A 2D form of monoclinic ZrSn3S8 (P2/m) (1 ML) was studied in LDA, where its IP equals 6.60 eV.
Within PBE+D3(BJ), Sr replacing K in tetragonal RbKCl2 (P4/mmm) (1-in-8 replacement) (remark: doubtful: the moment doesn't fit the electron count, so bands are partly filled on this k-mesh) is found to have a total spin moment ms of the cell of 0.673 μ_B and a maximum site-projected spin moment of 0.011 μ_B.
a (110)-oriented cubic Mn3Si surface (Fm-3m) (7.9 Å thick film) was studied in RPBE (remark: doubtful), where its average DOS within approximately ±0.2 eV of the Fermi level equals 0.933 states/eV per atom and its maximum site-projected spin moment equals 2.048 μ_B.
Ti2IrNiGe2 (Pmn21) was studied in PET-OMat-S (machine-learned potential), where its average volume per atom equals 14.8 A^3/atom.
Within PBE+D3(BJ), a 2D form of monoclinic In3GaSe3S (Pm) (2 layers thick) is found to have an average nearest-neighbor distance ⟨dNN⟩ of 2.542 angstrom, an out-of-plane distance between the outermost atoms of 13.57 angstrom and an average layer spacing d_avg of 8.175 angstrom.
Within LAK, a (001)-oriented cubic RbF surface (Fm-3m) (13.7 Å thick film) (remark: doubtful: it includes the strain energy of another functional's geometry) is found to have a surface energy of 0.21 J/m2.
A neutral Mn vacancy (site 1 of 2) in tetragonal MgMn3Te4 (P-4m2) (supercell size: 32 atoms) was studied in PBEsol, where its mean outward relaxation of the nearest neighbours around the defect equals -0.108 angstrom and its largest atomic shift in the host crystal equals 0.162 angstrom.
InAlPSb (R3m) was studied in B3LYP, where its theoretical largest eigenvalue gap in the neighborhood of the Fermi level equals 1.375 eV and its theoretical occupied-unoccupied gap equals 1.375 eV.
Within PET-OMAD-S (machine-learned potential), a (110)-oriented orthorhombic InGaP2 surface (Pmn2_1) (10.7 Å thick film) is found to have a surface energy of 0.98 J/m2.
Within rev-vdW-DF2, I substituting for Te (site 3 of 3) in W2SeTe3 (P3m1) (1 in 12) is found to have a length of lattice vector a of 3.469 angstrom, a cell parameter along the c axis of 13.86 angstrom, an average distance from the dopant site to its 3 nearest neighbors of 2.767 angstrom and an atomic volume change ΔΩ/Ω0 of -0.344 %.
Nb replacing Sn in tetragonal Cs2SnBrI5 (I4mm) (1-in-4 replacement) was studied in PBEsol (remark: doubtful: the moment doesn't fit the electron count, so bands are partly filled on this k-mesh), where its theoretical occupied-unoccupied gap equals 0.000 eV and its theoretical largest eigenvalue gap in the neighborhood of the Fermi level equals 0.447 eV. In the lab, Cs2SnBrI5 (alloy, Fm-3m) shows a band gap of 1.38 eV (film, optical absorption edge).
ZrCS (C2/m) was studied in PET-OMat-S (machine-learned potential), where its average volume per atom equals 15.1 A^3/atom.